Simulation summary

| crystal | space group | system | method | remark | result | measured |
|---|---|---|---|---|---|---|
| Ta2WMo2C5 (tantalum tungsten molybdenum carbide) | P3m1 | +1% (0001) biaxial strain | DFT-PBE | - | density of states within about 0.2 eV of the Fermi level 0.410 states/eV per atom | - |
| Mg5ZnO6 (magnesium zinc oxide) | Cmmm | external pressure of 5 GPa | optB88-vdW | - | electron effective mass 0.33 electron masses | - |
| anti-Ruddlesden-Popper Ca4Sb2O | I4/mmm | -2% (001) biaxial strain | PET-OMat-S (machine-learned potential) | without LO-TO splitting | highest zone-center phonon 369 cm⁻¹ | - |
| Li2Cr3BiO8 (lithium chromium bismuth oxide) | R-3m | - | DFT-r2SCAN | - | largest spin moment on one atom 2.850 μB | - |
| ordered CoNiGe0.75Si1.25 | Pm | - | DFT-PBEsol | - | volume 12.1 Å³ per atom | - |
| Co3Cu2 intermetallic | Immm | - | MEAM (force field) | - | shear modulus (Hill average) 72.79 GPa; Young's modulus (Hill average) 191.0 GPa | - |
| silicon carbide | C2/m | - | PET-OMat-S (machine-learned potential) | - | volume 10.9 Å³ per atom | SiC (27-layer polytype, R3m): volume = 10.34 Å³/atom (diffraction) |
| NiFe intermetallic | Pm-3m | external pressure of 5 GPa | revPBE | - | density of states within about 0.2 eV of the Fermi level 1.542 states/eV per atom; spin polarisation near the Fermi level -81.40 %; largest spin moment on one atom 2.802 μB | NiFe (alloy, Fm-3m) at ambient pressure: ordered moment = 2.6 μB (for Fe, neutron diffuse scattering) |
| ordered In0.5Ga0.5P0.5Sb0.5 | R3m | - | DFT-PBEsol | - | volume 26.9 Å³ per atom | - |
| PtPd3Ni2Si3 (platinum palladium nickel silicide) | Amm2 | +2% strain along the [001] axis, no transverse cell relaxation | DFT-PBEsol | - | computed band gap 0.00 eV | - |
| ordered LiGa0.5Al0.5O2 | C2/m | -3% (010) biaxial strain | DFT-PBEsol | - | lattice constant a 9.394 Å; lattice constant b 2.893 Å; lattice constant c 4.815 Å; density 4.496 g/cm³; mean distance to the nearest neighbour 1.939 Å; shortest distance from Li to its first shell of neighbours 2.017 Å | - |
| SnSTe | F-43m | - | DFT-PBE | - | volume 29.7 Å³ per atom | - |
| BaTa2V2O11 (barium tantalum vanadium oxide) | R-3m | - | PBE+U | - | volume 16.3 Å³ per atom | - |
| SnWO5 | Pmn21 | -1% biaxial strain in the (001) plane | DFT-PBE | - | hole mass (harmonic mean over directions) 2.238 m_e; energy relative to the unstrained cell 2.758 meV/atom; mean in-plane stress, positive in tension -2.862 GPa | - |
| RbZrFeAs2 | I-4m2 | spins alternating (101) planes | DFT-PBEsol | - | computed band gap 0.00 eV | - |
| ordered W0.6Mo0.4 | Fmmm | -2.4% (100) biaxial strain | DFT-PBEsol | - | lattice constant a 3.206 Å; lattice constant b 4.343 Å; lattice constant c 21.73 Å; density 16.32 g/cm³; mean distance to the nearest neighbour 2.698 Å; shortest distance from Mo to its first shell of neighbours 2.697 Å | - |
| TiV intermetallic | I41/amd | - | MACE-MPA-0 (machine-learned potential) | - | formation energy 0.11 eV per atom | - |
| ordered In0.25Ga0.25Al0.5Sb | Cm | [001] axis strained uniaxially by +1% | HSE06@PBE | - | computed band gap 1.03 eV | - |
| hexagonal iron(II) telluride | P63/mmc | [0001] axis strained uniaxially by -0.5% | DFT (LDA) | - | density of states within about 0.2 eV of the Fermi level 0.988 states/eV per atom; mean Fermi velocity 2.798 10⁵ m/s; spin polarisation near the Fermi level -37.51 %; largest spin moment on one atom 2.029 μB | unstrained FeTe (P4/nmm): ordered moment = 2 μB (for Fe, approximate, slightly off-stoichiometric) |
| CuPt-ordered Ga0.5Al0.5As | - | - | DFT (LDA) | - | bulk modulus 74 GPa | - |
| ordered Cd0.5Hg0.5S0.5Se0.5 | P3m1 | - | DFT-PBEsol | - | volume 26.9 Å³ per atom | - |
| B2 AgLa | - | - | revPBE+D3(BJ) | - | bulk modulus 56 GPa | bulk modulus = 48.9 GPa (270 K, from measured elastic constants) |
| SrTiN2 | P-6m2 | - | DFT-r2SCAN | - | density of states within about 0.2 eV of the Fermi level 0.164 states/eV per atom; mean Fermi velocity 2.121 10⁵ m/s | - |
| ordered Al0.5Ga1.5O3 | R3 | +2% (0001) biaxial strain | DFT-PBE | - | electron effective mass 0.24 electron masses | - |